Within r²SCAN+SOC, cubic BaFeO3 (space group Pm-3m) (at 3 GPa) is found to have a magnetic moment per atom of 0.80 μB per atom. As measured, BaFeO3 (cubic perovskite, Pm-3m) at ambient pressure has a saturation moment per atom of 0.7 μB (powder, in a saturating field, magnetisation).
Within EV93, trigonal Pt7Ni2 (space group P-31m) (+2.4% biaxial strain in the (11-20) plane, other dimensions held) is found to have a magnetic moment per atom of 0.45 μB per atom.
cubic FeCo2Ga (space group Fm-3m) (+1.6% biaxial strain in the (001) plane) was studied in PBEsol, where its magnetic moment per atom equals 1.25 μB per atom. As measured, unstrained FeCo2Ga (Fm-3m) has a saturation moment per atom of 1.29 μB.
Within r²SCAN+rVV10, cubic Cr6PdPtN2 (space group Fm-3m) (+6.75% shear strain between [001] and [110]) is found to have a magnetic moment per atom of 1.03 μB per atom.
hexagonal MnIn (space group P6/mmm) was studied in HSE12, where its magnetic moment per atom equals 2.08 μB per atom.
Within TPSSh, cubic Rb2NbMnF6 (space group Fm-3m) (remark: doubtful: a reported test of magnetic order or of stability may not show what is said of it) is found to have a magnetic moment per atom of 0.20 μB per atom.
Within LAK, L12 Fe3Ge (+0.8% biaxial strain in the (001) plane) is found to have a magnetic moment per atom of 2.01 μB per atom. When unstrained Fe3Ge (cubic L1_2 (ε1), Pm-3m) is measured, the saturation moment per atom is 1.65 μB (0 K).
Ti3IrCo2 (space group P4/mmm) was studied in r2SCAN, where its magnetic moment per atom equals 0.42 μB per atom.
tetragonal LaMnGe (space group P4/nmm) was studied in HSE06, where its magnetic moment per atom equals 1.31 μB per atom.
Within r2SCAN, cubic TaZrMn4 (space group F-43m) (on the lattice of HfZrMn4) is found to have a magnetic moment per atom of 0.93 μB per atom.
Within SCAN+rVV10, Gd2BiO2 (space group I4/mmm) (+2% biaxial strain in the (001) plane, other dimensions held) is found to have a magnetic moment per atom of 2.81 μB per atom.
orthorhombic Fe2Co (space group Cmmm) was studied in LDA, where its magnetic moment per atom equals 2.19 μB per atom.
Within r²SCAN-L, rhombohedral AlFeB2O6 (space group R-3) (remark: not the ground state) is found to have a magnetic moment per atom of 0.50 μB per atom.
Ta2Mo4CrWN4 (space group I4mm) was studied in LDA, where its magnetic moment per atom equals 0.18 μB per atom.
Within r2SCAN, hexagonal PrAuPb (space group P6_3mc) (remark: doubtful: the cell isn't fully relaxed) is found to have a magnetic moment per atom of 0.73 μB per atom.
Within LDA, CeSeH (space group P63/mmc) is found to have a magnetic moment per atom of 0.32 μB per atom.
Within rVV10, Mo2OF8 (space group C2/m) is found to have a magnetic moment per atom of 0.18 μB per atom.
Within PBEsol, monoclinic GdYO2F2 (space group C2/m) is found to have a magnetic moment per atom of 1.17 μB per atom.
Within PBEsol, tetragonal BaMnPF (space group P4/nmm) is found to have a magnetic moment per atom of 0.35 μB per atom.
orthorhombic Mo3Mn (space group Cmmm) was studied in r²SCAN+rVV10, where its magnetic moment per atom equals 0.62 μB per atom.
Within HSE06, CaCo2O6 (space group P-31m) (on the lattice of CaIr2O6) is found to have a magnetic moment per atom of 0.44 μB per atom.
orthorhombic Rb2VCl3F (space group Immm) (+0.8% uniaxial strain along [001]) was studied in PBEsol+U (remark: not the ground state), where its magnetic moment per atom equals 0.43 μB per atom.
tetragonal FePt2Ni (space group P4/mmm) (-2.25% uniaxial strain along [001], other dimensions held) was studied in rev-vdW-DF2, where its magnetic moment per atom equals 1.15 μB per atom.
Within v2-sregTM, tetragonal MnInAl (space group P4_2/mmc) (remark: not the ground state) is found to have a magnetic moment per atom of 0.63 μB per atom.